{"formula": "ordered In₀.₅Al₀.₅N", "sg": "I4̄2d, No. 122", "xc": "HSE", "calculated band gap [eV]": 2.58, "lab value": "In0.5Al0.5N (alloy, wurtzite, P63mc): optical gap 2.56 eV (film, sputtered on sapphire, degenerate n-type 10^20-10^21 cm-3, Burstein-Moss shifted)"}
{"formula": "dimolybdenum carbide (Mo₂C)", "sg": "P3̄1m, No. 162", "xc": "linear response in PBEsol", "electron-phonon coupling λ": 0.84, "lab value": "Mo2C (Pbcn): electron–phonon coupling constant 0.51 (polycrystal, by McMillan's formula, inverted McMillan formula)"}
{"formula": "RbUO₃Cl", "sg": "P2₁/m, No. 11", "xc": "r²SCAN", "calculated band gap [eV]": 2.10}
{"formula": "Tl₂BiBr₅", "sg": "Pnma, No. 62", "xc": "r2SCAN+rVV10", "volume [Å³/atom]": 31.4}
{"formula": "BaCu", "sg": "P6₃/mmc, No. 194", "xc": "r²SCAN", "net moment [μB/atom]": 0.00}
{"formula": "AuSb₈", "sg": "P1̄, No. 2", "case": "wavelength: 633, thickness: 10", "xc": "r2SCAN, from the optical spectrum", "plasma energy of the free electrons [eV]": 4.85}
{"formula": "NiGaAl", "sg": "F4̄3m, No. 216", "xc": "r2SCAN, for the best-conducting or the mean polarisation", "energy of the lowest plasmon for the best-conducting or the mean polarisation [eV]": 16.44}
{"formula": "NaAsTe2", "sg": "R-3m", "xc": "HSE", "calculated least direct gap [eV]": 1.53}
{"formula": "RbCuSc₂Se₄", "sg": "Cmcm, No. 63", "xc": "r2SCAN+rVV10", "density [g/cm³]": 4.92, "energy above competing phases [meV/atom]": 28, "cohesive energy [eV/atom]": 4.60}
{"formula": "lead aluminate (PbAl₂O₄)", "sg": "Ama2, No. 40", "xc": "r²SCAN", "mean electron mass [m_e]": 1.03}
{"formula": "MnNbO₄", "sg": "I4₁md, No. 109", "case": "element: Mn", "xc": "PBEsol+U+V (U and V by linear response)", "band gap by PBEsol+U+V [eV]": 2.14}
{"formula": "Rh2BeH2", "sg": "I4/mmm", "case": "element: H", "xc": "PBEsol, harmonic", "root-mean-square displacement of H along one axis at 298 K by PBEsol [Å]": 0.190}
{"formula": "rubidium arsenide (Rb₃As)", "sg": "P6₃/mmc, No. 194", "xc": "r2SCAN+rVV10", "volume [Å³/atom]": 41.7}
{"formula": "Li₂SrTa₂O₇", "sg": "I4/mmm, No. 139", "xc": "r²SCAN", "calculated band gap [eV]": 2.71, "lab value": "band gap 3.9 eV (powder, diffuse reflectance)"}
{"formula": "Co₈S₉Cl₆₀", "sg": "C2, No. 5", "case": "anion: Cl", "xc": "r²SCAN", "energy of hydrolysis to HCl [eV per H₂O]": -1.30}
{"formula": "Na₂Ba₂UO₂S₄", "sg": "P1̄, No. 2", "xc": "r2SCAN+rVV10", "lowest optical vibration [cm⁻¹]": 63, "highest vibration at Γ, with the longitudinal shift [cm⁻¹]": 730, "total width of the hyperbolic ranges [cm⁻¹]": 246}
{"formula": "CaAu₂", "sg": "I4/mmm, No. 139", "xc": "GGA-PBEsol", "energy of formation [eV/atom]": -0.61}
{"formula": "BaBi₂O₄", "sg": "C2/m, No. 12", "xc": "r²SCAN", "energy of formation [eV/atom]": -1.83}
{"formula": "arsenic triiodide (AsI₃)", "sg": "P6₃/mmc, No. 194", "xc": "r2SCAN+D4, averaged at 300 K", "mean hole mass [mₑ]": 1.07}
{"formula": "Os2B3", "sg": "P63/mmc", "xc": "LDA", "depth of absorption at 30.4 nm by TDDFT [nm]": 24.7, "depth of absorption at 58.4 nm by TDDFT [nm]": 5.0, "reflectance at 30.4 nm by TDDFT [%]": 1.71, "reflectance at 58.4 nm by TDDFT [%]": 42.4}
{"formula": "In₃AlSe₅S", "sg": "Pm, No. 6", "xc": "r2SCAN+rVV10", "volume [Å³/atom]": 25.8}
{"formula": "Zr₂PbC", "sg": "P6₃/mmc, No. 194", "xc": "r²SCAN", "density [g/cm³]": 8.93, "energy above competing phases [meV/atom]": -37, "cohesive energy [eV/atom]": 6.25, "states at Fermi level [per eV per atom]": 0.41, "lab value": "density 9.2 g/cm³ (M2AX (211 MAX phase), theoretical density from lattice parameters)"}
{"formula": "ZrIrSn", "sg": "P6̄2m, No. 189", "xc": "r2SCAN+rVV10, from the Fermi surface", "mean plasma frequency [eV]": 2.85}
{"formula": "stannite-type copper manganese tin sulfide", "xc": "r2SCAN+rVV10", "net moment [μB/atom]": 0.00, "lab value": "saturation moment per atom 0.5875 μB (in a saturating field, 1.4 K, vibrating-sample magnetometry)"}
{"formula": "LiTlHgTe₂", "sg": "I4̄m2, No. 119", "xc": "HSE", "calculated least direct gap [eV]": 1.66}
{"formula": "ordered In₀.₅Ga₀.₅Se", "sg": "Pmn2₁, No. 31", "xc": "HSE", "calculated least direct gap [eV]": 2.02}
{"formula": "Rb2PdP2", "sg": "Cmcm", "xc": "r2SCAN+rVV10", "density [g/cm³]": 4.01, "energy above competing phases [meV/atom]": -93, "cohesive energy [eV/atom]": 3.26}
{"formula": "LiC₅O₄N₂H₃·H₂O", "sg": "P1, No. 1", "xc": "HSE06+D3", "calculated least direct gap [eV]": 4.27, "density [g/cm³]": 1.75, "energy above competing phases [meV/atom]": 91}
{"formula": "RuPdAl₂", "sg": "Fm3̄m, No. 225", "xc": "r²SCAN", "share of sunlight that a flat surface absorbs [%]": 45, "plasmonic quality −ε1/ε2 at 633 nm": 0.15, "reflectance at 633 nm [%]": 52, "transmittance of daylight through a film 10 nm thick [%]": 35, "contrast of the reflectance between polarisations at 633 nm [points]": 0, "ratio of the second-greatest to the greatest of the three principal plasma energies": 1}
{"formula": "Sr₂NiCu", "sg": "P6₃/mmc, No. 194", "xc": "linear response in r2SCAN", "electron-phonon coupling λ in r2SCAN": 0.17}
{"formula": "Sc3Ru3GeAs2", "sg": "P-62m", "xc": "r²SCAN", "volume [Å³/atom]": 16.1}
{"formula": "Pb₅Bi₂O₄F₈", "sg": "Imm2, No. 44", "xc": "r2SCAN+rVV10", "volume [Å³/atom]": 17.0}